Q: What does r²SCANh give for Zn14CuTlS16 in P-4m2?
A: The calculated Eg is 1.30 eV.

Task: estimate the r²SCAN result for a (011)-oriented Sn2CdNiYb2 surface in Pmc21.
Answer: r2SCAN-calculated hydrogen adsorption energy ΔE_H -0.64 eV, r2SCAN-calculated adsorption energy E_ads for NH2 -1.31 eV and r²SCAN adsorption energy difference ΔE_H − ΔE_NH2 0.68 eV

Q: What does r²SCAN+rVV10 give for KSmTe2 in R-3m?
A: The bulk modulus B is 31 GPa.

Q: What does G0W0 with spin-orbit coupling give for La3O4HSe in R-3m?
A: The calculated Eg is 4.18 eV.

Q: What does r²SCAN give for Mg2PN3 in P42/mnm?
A: The average volume per atom is 11.4 Å³/atom.
In experiments on Mg2PN3 (Cmc21), the volume is 10.87 Å³/atom (diffraction).

Q: What does HSE06 give for W3TaNaO12 in C2/c?
A: The average volume per atom is 16.2 Å³/atom.

Q: What does r²SCAN give for WAgBa2O6 in I4/m (remark: the magnetic order is undecided)?
A: The max. atomic moment is 0.35 μB, the volume magnetization μ0M is 0.06 T, the unsigned degree of spin polarisation at EF is 45 % and the FM stabilisation energy against the most favourable competing order is 0.0 meV per magnetic atom.

Q: What does r²SCAN+rVV10 give for molybdenum dinitride in P63/mmc?
A: The net spin moment is 0.00 μ_B/atom.

Q: What does a fit to the RPA's screening (on r²SCAN's bands) give for magnesium indium oxide in Imma?
A: The range-separation parameter μ is 1.38 Å⁻¹.

Task: estimate the r²SCAN result for W4Ni5Pt3 in P2.
Answer: modulus of rigidity (G) 117 GPa and elastic modulus (E) 309 GPa

Q: What does r²SCAN give for PtRu in R-3m?
A: The E_form is -0.01 eV atom⁻¹.

Task: estimate the r²SCAN result for a (010)-oriented SnHf2 surface in Pnma.
Answer: E_vac − EF 4.16 eV

Task: estimate the r²SCAN result for Al2MgSiC3 in Pmn21.
Answer: E_form -0.17 eV atom⁻¹

Q: What does r²SCAN give for Hf2ScTlS6 in P-31m?
A: The net spin moment is 0.00 μ_B/atom.

Q: What does HSE06 give for RbZn2VMoO8 in C2/c?
A: The calculated minimum direct energy gap is 4.20 eV.

Task: estimate the r²SCAN result for RbSc2B2O2 in P-3m1.
Answer: bulk modulus B 132 GPa